{"compound": "TiCo5", "space_group": "Cm, monoclinic", "system": "+1.5% equibiaxial strain in (010), other strain components zero", "method": "DFT-PBEsol", "average nearest-neighbor distance ⟨dNN⟩ [angstrom]": 2.439, "minimum distance from Ti to its nearest neighbors [angstrom]": 2.470, "maximum first-shell Ti–neighbour separation r_max [angstrom]": 2.602}
{"compound": "CaRh3Ge2", "space_group": "P6/mmm, hexagonal", "system": "[0001] axis strained uniaxially by -2%", "method": "HISS", "V/N [Å³/atom]": 17}
{"compound": "CoIr2Al4", "space_group": "C2/m", "method": "optPBE-vdW", "density of states within about 0.2 eV of the Fermi energy [states/eV per atom]": 0.618}
{"compound": "HfTeF2", "space_group": "Pmmn, orthorhombic", "method": "DFT-PBEsol", "energy at which optical absorption first reaches 10 per micrometre [eV]": 1.963, "589 nm reflectivity [%]": 38.77, "refractive index at a wavelength of 589 nm": 4.178, "absorption index k at 589 nm": 0.695, "refractive index at a wavelength of 193 nm": 1.629, "absorption index k at 193 nm": 1.769}
{"compound": "SiSe2", "space_group": "P-3m1, trigonal", "system": "[11-20] axis strained uniaxially by -2%", "measured": "unstrained SiSe2 (Ibam): volume 28.25 Å³/atom (diffraction)", "method": "MACE-MPA-0+D3(BJ) (machine-learned potential)", "V/N [Å³/atom]": 20}
{"compound": "rutile SnO2", "method": "RPA@r²SCAN", "total energy with respect to the Pbcn structure [meV atom⁻¹]": -9.22}
{"compound": "FeB", "space_group": "P-6m2, hexagonal", "system": "[1-100] axis strained uniaxially by -0.75%", "measured": "unstrained FeB (Pnma): volume 8.23 Å³/atom (300 K, diffraction)", "method": "r²SCAN+rVV10", "V/N [Å³/atom]": 8}
{"compound": "MoP2", "space_group": "Cmc2_1, orthorhombic", "system": "[100] axis strained uniaxially by +0.75%", "method": "PET-OMAD-S (machine-learned potential)", "V/N [Å³/atom]": 14}
{"compound": "LuHI2", "space_group": "P6_3/mmc, hexagonal", "method": "PET-OMat-S+D3(BJ) (machine-learned potential)", "Hill-averaged shear modulus GH [GPa]": 17.05, "E_VRH [GPa]": 43.73, "c11 [GPa]": 95.30, "c12 [GPa]": 27.96, "c13 [GPa]": 11.44, "c33 [GPa]": 40.75}
{"compound": "Al", "space_group": "Im-3m", "system": "at 5 GPa", "method": "DFT-PBEsol", "density of states within about 0.2 eV of the Fermi energy [states/eV per atom]": 0.404, "mean Fermi speed [10⁵ m/s]": 16.03}
{"compound": "TlLi2BiCl6", "space_group": "R-3, rhombohedral", "method": "DFT-r2SCAN", "directional harmonic mean hole mass ⟨1/mh*⟩⁻¹ [mₑ]": 0.883}
{"compound": "MgLa3N", "space_group": "Pmmm, orthorhombic", "system": "-3% equibiaxial strain in (010), other strain components zero", "method": "DFT-r2SCAN", "density of states within about 0.2 eV of the Fermi energy [states/eV per atom]": 0.944, "strain energy [meV atom⁻¹]": 15.03, "mean in-plane stress (negative in compression) [GPa]": -2.960}
{"compound": "FePt4Zn", "space_group": "P4/mmm, tetragonal", "system": "-4.5% equibiaxial strain in (001), other strain components zero", "method": "AM05", "density of states within about 0.2 eV of the Fermi energy [states/eV per atom]": 0.611, "DOS spin polarization near EF [%]": -1.18, "largest on-site spin moment [Bohr magnetons]": 2.688}
{"compound": "H5NCl2", "space_group": "Imm2", "method": "vdW-DF2", "E_form [eV per atom]": -0.5}
{"compound": "MnCu4Hg5", "space_group": "P4/mmm, tetragonal", "method": "DFT (LDA)", "remark": "doubtful", "DOS spin polarization near EF [%]": -21.75}
{"compound": "ScHfIrCo", "space_group": "F-43m, cubic", "system": "(110) biaxial strain, ε = -1%", "method": "DFT-r2SCAN", "density of states within about 0.2 eV of the Fermi energy [states/eV per atom]": 0.311, "mean Fermi speed [10⁵ m/s]": 5.049, "DOS spin polarization near EF [%]": 68.87, "largest on-site spin moment [Bohr magnetons]": 1.428}
{"compound": "Fe4Co6MnPd5", "space_group": "P-1, triclinic", "method": "BEEF-vdW", "remark": "doubtful: it includes the strain energy of another functional's geometry", "E_form [eV per atom]": 0.1}
{"compound": "Co2PtAl3", "space_group": "Cmmm, orthorhombic", "method": "MACE-MPA-0 (machine-learned potential)", "remark": "doubtful: it relaxed to a cell whose proportions differ from the given one's by over 8%", "E_form [eV per atom]": -0.7}
{"compound": "chalcopyrite CuAlTe2", "system": "[100] axis strained uniaxially by +0.8%", "measured": "unstrained CuAlTe2 (chalcopyrite, I-42d): a = 5.96, c = 11.77 Å (298 K), density 5.5 g/cm³", "method": "DFT-HSE06", "c lattice constant [angstrom]": 11.98, "ρ [g/cm^3]": 5.178, "average nearest-neighbor distance ⟨dNN⟩ [angstrom]": 2.615, "minimum distance from Cu to its nearest neighbors [angstrom]": 2.608, "maximum first-shell Cu–neighbour separation r_max [angstrom]": 2.609, "mean transverse normal strain [%]": -0.195}
{"compound": "Ca2Fe2Sn2C", "space_group": "C2/m", "method": "DFT-r2SCAN", "density of states within about 0.2 eV of the Fermi energy [states/eV per atom]": 0.492}
{"compound": "Ru6CoSi7", "space_group": "P4/mmm, tetragonal", "method": "DFT-HSE06", "bulk modulus B0 [GPa]": 285}
{"compound": "Na2InH5", "space_group": "P4/mmm, tetragonal", "method": "DFT-PBEsol", "E_form [eV per atom]": 0.1}
{"compound": "Fe2CoPdNi4", "space_group": "P4/mmm, tetragonal", "system": "lattice fixed to that of Fe2PtPdNi4", "method": "DFT (LDA)", "density of states within about 0.2 eV of the Fermi energy [states/eV per atom]": 0.862, "DOS spin polarization near EF [%]": -62.98, "largest on-site spin moment [Bohr magnetons]": 2.987, "spin-orbit-induced magnetic anisotropy energy (positive for an easy axis) [meV atom⁻¹]": 0.015, "MAE density (easy axis if positive) [MJ/m³]": 0.203, "atomic orbital magnetic moment (most magnetic element) [Bohr magnetons]": 0.072}
{"compound": "Nb6Mg3Ag", "space_group": "Amm2, orthorhombic", "method": "DFT-r2SCAN", "ρ [g/cm^3]": 6.478, "average nearest-neighbor distance ⟨dNN⟩ [angstrom]": 2.835, "unit-cell edge length a [angstrom]": 4.771, "b-axis lattice constant [angstrom]": 4.770, "c lattice constant [angstrom]": 16.63, "mean bond length between the Mg site and its 14 nearest neighbours [angstrom]": 3.162}
{"compound": "CaGa2Se2Te2", "space_group": "Cccm", "system": "+2.4% biaxial strain in the (001) plane", "method": "PET-OMAD-S (machine-learned potential)", "V/N [Å³/atom]": 28}
{"compound": "PdNiAu6", "space_group": "I4/mmm, tetragonal", "method": "DFT-PBEsol", "E_form [eV per atom]": 0.0}
{"compound": "AgLi2InF6", "space_group": "R3, rhombohedral", "method": "DFT-PBEsol", "V/N [Å³/atom]": 12}
{"compound": "CaLaFe4Si4", "space_group": "P4/mmm, tetragonal", "method": "DFT-PBEsol", "density of states within about 0.2 eV of the Fermi energy [states/eV per atom]": 0.822, "Hill-averaged shear modulus GH [GPa]": 72.78, "E_VRH [GPa]": 181.5, "c11 [GPa]": 234.2, "c12 [GPa]": 79.03, "c13 [GPa]": 78.91}
{"compound": "Ca2Fe2Cu", "space_group": "Immm, orthorhombic", "method": "SevenNet-l3i5 (machine-learned potential)", "remark": "not the ground state; doubtful: it relaxed to a cell whose proportions differ from the given one's by over 8%; without LO-TO splitting", "highest Γ-point phonon frequency [1/cm]": 287}
{"compound": "VFe", "space_group": "P4/nmm, tetragonal", "measured": "VFe (CsCl type, ordered, Pm-3m): ordered moment 1.14 μB (for Fe, approximate, derived from sublattice moments of 80% ordered sample)", "method": "DFT-PBEsol", "density of states within about 0.2 eV of the Fermi energy [states/eV per atom]": 0.643, "mean Fermi speed [10⁵ m/s]": 3.318, "DOS spin polarization near EF [%]": 6.06, "largest on-site spin moment [Bohr magnetons]": 1.861}
{"compound": "LuScCu2O2Se2", "space_group": "P4mm", "method": "TASK", "energy at which optical absorption first reaches 10 per micrometre [eV]": 2.679, "589 nm reflectivity [%]": 23.31, "refractive index at a wavelength of 589 nm": 2.867, "absorption index k at 589 nm": 0.000, "refractive index at a wavelength of 193 nm": 2.905, "absorption index k at 193 nm": 1.534}
{"compound": "Ta2W5", "space_group": "R-3m, rhombohedral", "method": "PET-MAD-S 1.6 (machine-learned potential)", "bulk modulus B0 [GPa]": 205}